Formula & Space group & Case & expt. & Method & Remark & Result \\
\hline
δ′-NbN & P63/mmc & - & NbN (hexagonal epsilon-NbN, P63/mmc): shear modulus 200.5 GPa (ceramic, 300 K, ultrasonic interferometry); NbN (ε, hexagonal, P63/mmc): Young's modulus 480 GPa & LDA & - & electronic density of states near the Fermi level (within about 0.2 eV) 0.199 states/eV per atom; average Fermi velocity 4.824 10⁵ m/s; G$_{H}$ 218.7 GPa; isotropic Young's modulus in the Voigt–Reuss–Hill (VRH) scheme 544.8 GPa; elastic stiffness coefficient c$_{11}$ 643.9 GPa; elastic stiffness coefficient c$_{12}$ 239.0 GPa \\
Zn4As3 & R-3m & - & - & GGA-PBEsol & doubtful & electronic density of states near the Fermi level (within about 0.2 eV) 0.432 states/eV per atom \\
AuTe₂I & Pmma, orthorhombic & uniaxially strained by -0.8% along [010] & - & SCAN & doubtful & electronic density of states near the Fermi level (within about 0.2 eV) 0.082 states/eV per atom \\
CsNS & Amm2 & - & - & GGA-PBEsol & - & electronic density of states near the Fermi level (within about 0.2 eV) 0.852 states/eV per atom; average Fermi velocity 3.182 10⁵ m/s \\
InBSb2 & R3m & at 1.5 GPa & - & r²SCAN & - & electronic density of states near the Fermi level (within about 0.2 eV) 0.168 states/eV per atom \\
PbPt$_{2}$O$_{3}$ & Cmmm & - & - & SCAN & - & electronic density of states near the Fermi level (within about 0.2 eV) 0.287 states/eV per atom \\
ordered Si$_{0.5}$Sn$_{0.5}$ & Pm$\bar{3}$m & - & - & PW91 & doubtful & electronic density of states near the Fermi level (within about 0.2 eV) 0.560 states/eV per atom \\
Ti2AgCu & P4mm & - & - & GGA-PBE & - & electronic density of states near the Fermi level (within about 0.2 eV) 0.603 states/eV per atom; average Fermi velocity 3.755 10⁵ m/s \\
B2 AlRh & - & on the lattice of FeRh & - & optB88-vdW & doubtful & electronic density of states near the Fermi level (within about 0.2 eV) 0.284 states/eV per atom \\
TiCoSi & P$\bar{6}$2m & -3% uniaxial strain along [1-100] & - & r²SCAN & - & electronic density of states near the Fermi level (within about 0.2 eV) 0.630 states/eV per atom \\
iridium(IV) oxide & - & 2D form, +2% biaxial strain in its plane & - & GGA-PBEsol & - & electronic density of states near the Fermi level (within about 0.2 eV) 0.896 states/eV per atom; average in-plane stress σ$_{2D}$ (+ tensile, − compressive) 3.792 N/m \\
ordered PbSi$_{0.5}$Ge$_{1.5}$ & Cm & - & - & GGA-PBEsol & - & electronic density of states near the Fermi level (within about 0.2 eV) 0.106 states/eV per atom \\